formula, symmetry, system, theory, remark, cell volume per atom [Å^3/atom], experiment
HfS5SeZr2, "P3m1, no. 156", -, rVV10, -, 23.4, -
Sc2S3 (scandium sesquisulfide), "R-3, no. 148", at 0.5 GPa, SCAN+rVV10, -, 21.4, -
Mg2Pd3Sc, "P4/mmm, no. 123", -, HSE, -, 16.6, -
Ag5Rb, "P6/mmm, no. 191", -, PET-MAD-S 1.6 (machine-learned potential), -, 22.7, -
AuZn3, "P6_3/mmc, no. 194", -, GGA-PBEsol, -, 14.6, AuZn3 (Pm-3n): volume = 15.43 Å³/atom (diffraction)
ZrZnGe2, P4/nmm, -, r²SCAN, -, 17.2, -
Fe3Al, Fm-3m, -, r²SCAN, -, 12.1, -
Ag2CdGeS4, "I-42m, no. 121", -, PBEsol+D3(BJ), -, 22.0, -
BiCsHY, "P3m1, no. 156", -, PET-MAD-S 1.6 (machine-learned potential), -, 38.3, -
Cs3NbSeTe3, "R3m, no. 160", -, AM05, -, 46.9, -
wurtzite cadmium telluride, -, -0.75% (11-20) biaxial strain, PET-OMat-S (machine-learned potential), -, 36.1, unstrained CdTe (F-43m): volume = 34.01 Å³/atom (diffraction)
In3Nb, "I4/mmm, no. 139", -, BEEF-vdW, -, 21.6, -
MgO (magnesia), "P3m1, no. 156", -, r²SCAN, -, 11.9, "MgO (Fm-3m): volume = 9.35 Å³/atom (300 K, diffraction)"
ZrSnPtSe6, Cm, -, rVV10, -, 25.0, -
Hf5Hg, "P4/mmm, no. 123", -, MS-PBEl, -, 21.5, -
AgBiO2, C2/m, -, r2SCAN+D4, -, 18.1, -
BaF2Sr, "C2/m, no. 12", -, r²SCAN, -, 28.4, -
Ti4Zn, "I4/mmm, no. 139", -, r2SCAN+SOC, -, 16.6, -
Sr2HfS4, Pbam, -, PET-OMat-S (machine-learned potential), -, 25.2, -
GeLaPRu2, "I4mm, no. 107", +2% (001) biaxial strain, vdW-DF-C09, -, 18.0, -
Br2ClInMg, "P4/mmm, no. 123", +2% uniaxial strain parallel to [110], r²SCAN, -, 28.1, -
Ta2AlGaB2, Pm, -, GGA-PBEsol, doubtful: it relaxed to a cell whose proportions differ from the given one's by over 8%, 12.3, -
BeS (beryllium sulphide), "P4_2/mnm, no. 136", -, BEEF-vdW, -, 15.2, -
Ag4GaIn3O8, "P-3m1, no. 164", -, r²SCAN, -, 14.0, -